Calculated properties

HSE06+D3 predicts that SnAl2Sb2 (Pnma, no. 62) has a calculated VBM–CBM gap of 1.2 eV.
HSE06 predicts that Be2La2SiO7 (P2_1, no. 4) has a calculated min. direct gap of 6.26 eV, a calculated band gap with SOC of 6.18 eV, a crystal density of 5.05 g/cm^3 and an E_hull (compound itself excluded from the hull) of 61 meV atom⁻¹.
Experiment gives AgCl (Fm-3m) a highest zone-centre phonon of 119 cm⁻¹ (25 K, far-infrared reflection). r2SCAN predicts that AgCl (P6_3/mmc, no. 194) has a highest Γ-point phonon frequency without LO–TO splitting of 191 cm-1, a relative contribution of the strongest band to the total infrared intensity of 69 %, an IR intensity of the strongest mode of 146 km/mol per formula unit, a total integrated infrared absorption intensity per unit volume of 4.96 km/mol per Å³ and a ν (strongest IR line) of 119 cm-1.
r2SCAN gives Ti2MgN3 (Immm, no. 71) a total magnetic moment per atom of 0.0 μB per atom.
r2SCAN predicts that CaO(0001) surface (P6_3/mmc, no. 194) has an ionisation energy of 4.5 eV.
HSE06 gives AgHg2GaTe4 (Pmn21) a calculated min. direct gap of 0.66 eV.
r2SCAN gives Cu4CdSn (F-43m) a volume of 15 Å³ per atom.
r2SCAN+rVV10 predicts that Cd3Hg3K2Po4Te3 (P3, no. 143) has a total magnetic moment per atom of 0.0 μB per atom.
HSE06 predicts that K2NaTe2I (P63/mmc) has a calculated min. direct gap of 1.76 eV.
r2SCAN gives AlTi2C MAX phase a volume of 14 Å³ per atom.
r2SCANh gives Hf6Al12ScLa6Ca6SbO48 (R-3, no. 148) a volume of 13 Å³ per atom.
r2SCAN gives Be16Pd4MgLi3 (P-43m, no. 215) an incompressibility of 121 GPa.
r2SCAN predicts that Zr7CeO16 (I-4m2, no. 119) (temperature: 300) has a κL along c at 300 K (r2SCAN-BTE) of 2.33 W/(m K).
r2SCAN gives Al2Mn5CrSi10 (P2, no. 3) a volume of 12 Å³ per atom.
HSE06 with spin-orbit coupling gives Bi2PbTe4 (R-3m, no. 166) an Eg (HSE06+SOC) of 0.18 eV, an E_inv (HSE06, negative for inverted bands) of -0.48 eV and a topological energy gap from the HSE06 hybrid functional of 0.18 eV.
r2SCAN+rVV10 predicts that Sc2Ti5Ge2N10 (P2/m) has a total magnetic moment per atom of 0.0 μB per atom.
r2SCAN predicts that AgAsTeO6 (P-31c, no. 163) has a total magnetic moment per atom of 0.0 μB per atom.
r2SCAN+U gives MoCrSiO6 (P4_2nm, no. 102) (temperature: 300) a four-phonon contribution to the total scattering rate of heat-carrying phonons at 300 K (BTE, r2SCAN+U) of 1.8 %, a phonon mean free path at 50% cumulative lattice thermal conductivity at 300 K (BTE, r2SCAN+U) of 119.3 nm and an enhancement of lattice thermal conductivity by isotopic purification at 300 K (r2SCAN+U) of 3.9 %.
r2SCAN predicts that Pd3Mg3Li3Si2P (Imm2, no. 44) has a formation enthalpy of -0.5 eV atom⁻¹.
r2SCAN predicts that Pt3CaS4 (Pm-3n, no. 223) has a volume of 18 Å³ per atom.
r2SCAN predicts that Bi11La13O24Se12(011) surface (Amm2, no. 38) has a specific surface energy of 0.7 J/m².
r2SCAN+U gives FeMn2O3 (I-4m2, no. 119) a total magnetic moment per atom of 0.0 μB per atom.
r2SCAN+rVV10 predicts that Bi3Sr7O2 (I4/mmm, no. 139) has a total magnetic moment per atom of 0.0 μB per atom.
r2SCAN predicts that Sn2In5ZnO12 (I2_12_12_1, no. 24) has a shear modulus of elasticity of 60 GPa and an E-modulus of 161 GPa.
r2SCAN predicts that MoLiN2 (P6_3/mmc, no. 194) (remark: the magnetic order is undecided) has a maximum local magnetic moment of 0.12 μ_B, a μ0M of 0.09 T, an absolute value of the spin polarization at EF of 36 % and a ferromagnetic stabilization energy relative to the lowest competing magnetic order of 0.0 meV per magnetic atom.
r2SCAN gives CoO2(121) surface (Pbcn, no. 60) a specific surface energy of 1.6 J/m².
r2SCAN predicts that SiBC2 (F-43m, no. 216) has a crystal density of 1.71 g/cm^3, an E_hull (compound itself excluded from the hull) of 728 meV atom⁻¹ and a cohesion energy of 5.98 eV atom⁻¹.
Boltzmann equation in PET-MAD, on a structure that the potential relaxed and DFT didn't gives V2Ba2TlCsO8 (P2_1, no. 4) (temperature: 300) a relative coherence contribution to the lattice thermal conductivity at 300 K (BTE, machine-learned potential) of 55.39 %, a fraction of the scattering of heat-carrying phonons arising from four-phonon (4ph) processes at 300 K in a Boltzmann transport calculation with a machine learning interatomic potential (MLIP) of 22.6 %, a mean free path above which phonons carry half of the heat at 300 K (Boltzmann transport, machine-learned potential) of 1.7 nm, a κ_lat (a axis, 300 K, MLIP-BTE) of 0.64 W/(m K), a b-axis lattice thermal conductivity at 300 K (machine-learned interatomic potential, phonon BTE) of 0.47 W/(m K) and a c-axis phonon thermal conductivity κph at T = 300 K (Boltzmann transport equation, MLFF) of 0.55 W/(m K).
r2SCAN+rVV10 gives Ga2Mg2Sb2TeSe (Pm, no. 6) a shear modulus of elasticity of 22 GPa and an E-modulus of 57 GPa.
r2SCAN gives Ge5Si (Pbam, no. 55) a formation enthalpy of 0.0 eV atom⁻¹.
r2SCAN predicts that In2AgLa3S8 (I-42d, no. 122) has a total magnetic moment per atom of 0.0 μB per atom.
r2SCAN+U gives Au2CuO4 (P2_1/c, no. 14) a crystal density of 9.98 g/cm^3 and an E_hull (compound itself excluded from the hull) of -9 meV atom⁻¹.